{"formula": "monoclinic SrCu(TeO₃)₂", "sg": "C2/c", "xc": "r²SCAN+U", "atomic volume [Å3/atom]": 16.6, "measured": "SrCu(TeO3)2 (P4132): volume = 16.17 Å³/atom (diffraction)"}